compound & symmetry & case & functional & remark & result & lab value \\
\hline
orthorhombic NbTiO4 & Pca21 & (100)-plane biaxial strain: -1.2% & DFT (PBEsol) & - & calculated band gap E_g 0.00 eV & - \\
monoclinic GaScO3 & C2/m & - & SevenNet-0+D3(BJ) (machine-learned potential) & - & bulk elastic modulus 142 GPa & - \\
orthorhombic In8P7As & Fmm2 & (001) biaxial strain, ε_∥ = +2%, ε_⊥ = 0 & PET-OMAD-S (machine-learned potential) & - & strain energy 8.734 meV per atom; avg. in-plane stress (+ = tension) 2.584 GPa & - \\
tetragonal InGeSbTe4 & I-4m2 & - & MACE-MPA-0 (machine-learned potential) & - & volume per atom 31.5 Å3/atom & - \\
Cu3Au-type Pt3V & - & - & DFT (PBE) & - & density of states within about 0.2 eV of the Fermi energy 1.133 states/eV per atom; average Fermi velocity 2.528 10⁵ m/s; spin polarisation of the electronic states near the Fermi level 72.49 %; largest single-site spin moment (m_max) 1.442 μB; orientationally averaged unscreened plasma frequency 4.451 eV; direction-averaged ρλ 8.604 10⁻¹⁶ Ω m² & Pt3V (phase not stated): ordered moment = 1 μB (for V, 1.7 K, atomically ordered) \\
tetragonal Pd6FeCr & I4mm & - & DFT (LDA) & doubtful & ΔE_f 0.00 eV/atom & - \\
hexagonal Pt3Cu5 & P-6m2 & - & DFT (PBEsol) & doubtful & density of states within about 0.2 eV of the Fermi energy 0.415 states/eV per atom & - \\
Al & Fm-3m & - & DFT (r2SCAN) & - & elastic stiffness c44 48.22 GPa; ν_H 0.295; longitudinal wave speed c_L in a polycrystal 7.334 km s⁻¹; polycrystalline shear wave velocity 3.954 km s⁻¹; Debye temperature from elastic wave velocities 522.3 K & C44 = 28.3 GPa (at room temperature, on a single crystal), Poisson's ratio = 0.345 (isotropic), longitudinal speed of sound = 6.26 km/s (293 K, isotropic solid), transverse speed of sound = 3040 m/s (298 K, rolled), Debye temperature = 394 K (moderate-temperature value) \\